Simulation summary

* Rh1 Ta1(1 0 0) surface [Pmma], 20.4 Å film: hybrid DFT (HSE06) calculated E$_{gap}$ 0.00 eV [experiment: bulk Rh1 Ta1 (phase not stated): band gap 0 eV (a metal, no gap)]
* Cl2 F2 Fr2 Hg1(0 0 1) surface [I4/mmm], 8.0 Å film: hybrid DFT (HSE06) calculated E$_{gap}$ 4.02 eV
* alpha-molybdenum diboride [P6/mmm]: r²SCAN+rVV10 calculated E$_{gap}$ 0.00 eV [experiment: band gap 0 eV (hexagonal, metallic, no gap)]
* Zr3Au [P4/mmm], (110) surface, 6.8 Å film: hybrid DFT (HSE06) calculated E$_{gap}$ 0.00 eV [experiment: bulk Zr3Au (Pm-3n): band gap 0 eV (a metal, no gap)]
* As4 B1 Ga2 In1(0 1 0) surface [Cm], 3.9 Å film: hybrid DFT (HSE06) calculated E$_{gap}$ 2.08 eV
* MoTe2 [P-6m2], sheet, 4 layers: HISS calculated E$_{gap}$ 1.41 eV [experiment: MoTe2 (P63/mmc): optical gap 1.19 eV (film, 1 layer, 2 K, photoluminescence)]
* demicheleite-(Cl) (bismuth thiochloride): DFT (LDA) calculated E$_{gap}$ 1.68 eV [experiment: band gap 1.89 eV (SbSI type)]
* Ga1 N2 Ni1 Ti4(11-20) surface [P-6m2], 7.4 Å film: r²SCAN+rVV10 calculated E$_{gap}$ 0.00 eV